compound & space group & system & functional & result & expt. \\
\hline
ZnCu₂SiTe₃S & Cm & at 600 K & r2SCAN & cubic forces at classical thermal displacements percent of harmonic 30; four phonon percent of heat carrying phonons scattering 21; tunnelling percent of conductivity 4 & - \\
NbP & P-6m2 & - & r2SCAN & highest mode slope 2.4 cm-1/GPa; highest mode Gruneisen parameter 1.20; least Gruneisen parameter of modes from 50 cm-1 1.2; bulk modulus 187 GPa & NbP (I41md): bulk modulus = 207 GPa (synchrotron XRD in a diamond anvil cell) \\